| formula | space group | case | functional | remark | result | measured |
|---|---|---|---|---|---|---|
| La4FeSb2S10 | Pbcm | - | BLYP | - | magnetization M 0.24 μB/atom | - |
| galaxite (MnAl2O4) | - | - | revPBE+D3 | D3 may have made this false | elastic stiffness c33 257 GPa; elastic stiffness c44 90.3 GPa; elastic stiffness c66 90.3 GPa | C44 = 124.9 GPa (single crystal, Brillouin scattering) |
| ferroelectric NaNO2 | - | - | vdW-DF2, Reuss's bound, as under hydrostatic pressure | - | bulk modulus B0 28 GPa | bulk modulus = 21.9 GPa (single crystal, X-ray diffraction in a diamond anvil cell) |
| LaVO4 | P21/c | - | LAK | without LO-TO splitting | ω_max(Γ) 889 1/cm | highest zone-centre phonon = 882 cm⁻¹ (single crystal, polarized Raman) |
| pyrite-type PtSb2 | Pa-3 | - | r²SCANh | - | calculated smallest direct gap 0.50 eV | smallest direct gap = 0.4 eV |
| CsDyZnTe3 | Cmcm | - | DFT-PBE | - | E_form -1.11 eV/atom | - |
| Y3Ga5O12 | Ia-3d | - | BLYP | - | static dielectric constant ε0 15.1 | static permittivity = 11.56 (ceramic, microwave frequency) |
| MoI2 | Cmce | - | BEEF-vdW | - | cell volume per atom 39.0 A^3/atom | volume = 34.64 Å³/atom (diffraction) |
| orthorhombic CaCl2 | Pnnm | - | DFT-r2SCAN | - | cell parameter a 6.245 angstrom; unit cell dimension b 6.488 angstrom; length of lattice vector c 4.150 angstrom | a = 6.261, b = 6.429, c = 4.167 Å (298 K, X-ray powder diffraction, on the paper's own axes) |
| β-HfB2O5 | - | - | PBE0 | - | cell parameter a 4.386 angstrom; unit cell dimension b 6.896 angstrom; length of lattice vector c 8.960 angstrom; β angle 90.65 deg | a = 4.384, b = 6.905, c = 8.973 Å (X-ray diffraction, on the paper's own axes) |
| Ni2ZrAl | Fm-3m | - | DFT-r2SCAN | - | E_form -0.61 eV/atom | - |
| OsSe2 | Pa-3 | - | HSEsol | - | calculated smallest direct gap 0.87 eV | - |
| rutile MnF2 | P42/mnm | - | PBE0 | of the electrons alone, at long wavelengths | index of refraction (n) 1.51; n_max − n_min 0.0271 | refractive index = 1.4 (single crystal, at 6000 nm), size of the birefringence = 0.029 (at 632 nm) |
| RhSn2 | I4/mcm | - | rVV10 | - | cell parameter a 6.561 angstrom; length of lattice vector c 5.827 angstrom | a = 6.41, c = 5.65 Å (CuAl2 type (C16)) |
| beta-K2CrO4 | - | - | B3LYP | of the electrons alone, at long wavelengths | index of refraction (n) 1.59; n_max − n_min 0.00892 | refractive index = 1.7261 (tarapacaite, anisotropic crystal) |
| beryl (Be3Al2Si6O18) | - | - | PBE+D3 | - | calculated smallest direct gap 5.48 eV | band gap = 8.9 eV (single crystal, 300 K, estimate from VUV reflection and luminescence excitation spectra) |
| K2Au2SnS4 | P-1 | - | DFT-HSE06 | - | cell parameter a 7.498 angstrom; unit cell dimension b 8.392 angstrom; length of lattice vector c 9.461 angstrom; α 71.32 deg; β angle 81.67 deg; angle between the a and b axes 67.88 deg | - |
| K3SmGa3B12S12I | P6322 | - | rev-vdW-DF2 | - | E_form -0.83 eV/atom | - |
| filled skutterudite PrRu4P12 | - | - | HSEsol | - | E_form -0.88 eV/atom | - |
| DyNiSb | F-43m | - | r²SCAN+D4 | - | cell volume per atom 20.7 A^3/atom | volume = 20.92 Å³/atom (diffraction) |
| CsInTe2 | C2/c | - | HSEsol | - | cell volume per atom 42.4 A^3/atom | volume = 42.56 Å³/atom (293 K, diffraction) |
| UN | Fm-3m | - | DFT-HSE06 | - | cell volume per atom 14.9 A^3/atom | volume = 14.62 Å³/atom (diffraction) |
| CaI2 | P-3m1 | on the r2SCAN+rVV10 structure | HISS | - | calculated energy gap 4.97 eV | band gap = 6.0 eV |
| SrSn2Se4 | Fdd2 | - | HSEsol | it relaxed far from the starting structure | calculated smallest direct gap 1.90 eV | - |
| Co3Al2Si3O12 | Ia-3d | - | DFT-r2SCAN | - | shear modulus (isotropic average) 94.3 GPa; isotropic transverse contraction ratio 0.282; elastic stiffness c11 315 GPa; elastic stiffness c12 119 GPa; elastic stiffness c13 119 GPa; elastic stiffness c33 315 GPa | - |
| K2CuIn3Se6 | C2/c | - | B3LYP | - | cell volume per atom 31.6 A^3/atom | volume = 28.88 Å³/atom (293 K, diffraction) |
| Ga2Sn2S5 | Pna21 | - | PBE+D3 | - | E_form -0.64 eV/atom | - |
| B2 ScAg | Pm-3m | - | B3LYP | - | cell volume per atom 20.8 A^3/atom | volume = 19.86 Å³/atom (diffraction) |
| GdRh2Si2 | I4/mmm | - | rev-vdW-DF2 | in its own antiferromagnetic order | magnetization M 0.00 μB/atom | - |
| NaYbP2S6 | P-1 | - | DFT-HSE06 | - | E_form -0.93 eV/atom | - |
| orthorhombic BaZn2As2 | - | - | PBE+D3 | - | cell parameter a 9.906 angstrom; unit cell dimension b 4.215 angstrom; length of lattice vector c 10.840 angstrom | a = 10.01, b = 4.246, c = 10.91 Å (diffraction, on the paper's own axes) |
| LiV3O8 | P21/m | - | vdW-DF3-opt2 | - | cell volume per atom 11.2 A^3/atom | volume = 11.48 Å³/atom (diffraction) |